ordered ScSe₀.₇₅S₀.₂₅ (#221) / r2SCAN / formation energy: -1.88 eV per atom
Mg₂CdZnO₄ (#166) / PBEsol / elastic constant C33: 296.3 GPa / elastic constant C44: 63.29 GPa / Poisson's ratio (Hill average): 0.298 / longitudinal speed of sound in a polycrystal: 6.673 km/s / transverse speed of sound in a polycrystal: 3.579 km/s / elastic Debye temperature: 546.1 K
Ca₃Sn₂PbTe₆ (#12), +1% equibiaxial strain in (001) / HSE06 / calculated band gap: 0.77 eV
Re₂MoS₄Se₂ (#187) / rVV10 / formation energy: -0.42 eV per atom
Hf₂CSe (#166) / PET-MAD-S 1.6 (machine-learned potential) / volume: 16.0 Å³ per atom
SrZrAg₂Zn₂ (#164) / r²SCAN+SOC / formation energy: -0.21 eV per atom
Sc2SSe2 (R-3m) / r²SCAN+D3(BJ) / volume: 22.8 Å³ per atom
AuBSe₂ (#122) / MACE-MPA-0 (machine-learned potential) (remark: without LO-TO splitting) / highest zone-center phonon frequency: 453 cm⁻¹
trizinc divanadate (#2) / vdW-DF-cx (remark: doubtful: it includes the strain energy of another functional's geometry) / formation energy: -2.11 eV per atom
LaLuSe₃ (#62) / PBEsol (remark: without LO-TO splitting) / highest zone-center phonon frequency: 206 cm⁻¹
Pt₃ZnO₆ (#65) / r2SCAN (remark: without LO-TO splitting) / highest zone-center phonon frequency: 742 cm⁻¹
CaAgCu (#129) / PBEsol / resistivity at 300 K: 8.3 μΩ cm
copper(I) tetracyanoborate (#215), [001] axis strained uniaxially by -4.5% / evGW0@PBEsol / calculated band gap: 5.72 eV
Pd₂B (#58), -3.6% equibiaxial strain in (100) / r2SCAN / calculated band gap: 0.00 eV
CaLaAsSe (R3m) / WC / calculated band gap: 0.72 eV
Rb₂PoCl₆ (#225) / r2SCAN / hole mass (harmonic mean over directions): 2.162 m_e
chalcopyrite lithium gallium ditelluride (#122) / r²SCAN+D3(BJ) / mean electron effective mass: 0.51 electron masses
Sc₂InYN₄ (#10) / r2SCAN (remark: doubtful: two programs disagree under PBEsol) / hole mass (harmonic mean over directions): 0.445 m_e
Ca₂Ga₂Al₂Se₇S (#6) / r²SCAN+rVV10 / volume: 25.5 Å³ per atom
Ca₂VAsO₇ (#8) / DD-r²SCANH / calculated smallest direct gap: 7.097 eV
zinc metagermanate (#38) / MACE-MPA-0 (machine-learned potential) (remark: without LO-TO splitting) / highest zone-center phonon frequency: 771 cm⁻¹
Fr₃LaF₆ (#87) / PBEsol / mean electron effective mass: 0.41 electron masses
V₄N₃ (#139) / PBEsol / density of states within about 0.2 eV of the Fermi level: 0.652 states/eV per atom
MgCdZn₂Se₂S₂ (#5) / HISS / lowest optical phonon at the zone centre (negative if imaginary): 72.47 cm⁻¹
Ag₂CdSiSSe₃ (#8), (001) in-plane biaxial strain of +2%, no out-of-plane cell relaxation / HSE12 (remark: without LO-TO splitting) / highest zone-center phonon frequency: 469 cm⁻¹
V₂Ir₃Si (#123) / HSE06 / density of states within about 0.2 eV of the Fermi level: 0.442 states/eV per atom
scandium orthoaluminate (#161) / PBEsol / bulk modulus: 190 GPa [experimental value: ScAlO3 (Pnma): bulk modulus = 218 GPa (isothermal equation of state from diffraction to 5.2 GPa)]
HfSiCSn (#156) / optB88-vdW / density of states within about 0.2 eV of the Fermi level: 0.579 states/eV per atom / mean Fermi velocity: 2.701 10⁵ m/s
zirconium oxide (#12) / HSE06 / highest zone-centre vibration of the computed cell: 822.2 cm⁻¹
YbHgSn (#186), +2% equibiaxial strain in (0001) / PBEsol (remark: without LO-TO splitting) / highest zone-center phonon frequency: 130 cm⁻¹
AgLiIn₂Se₄ (#82) / PBEsol / formation energy: -0.61 eV per atom
SrScCuTe₃ (#11) / r²SCAN+rVV10 / formation energy: -1.31 eV per atom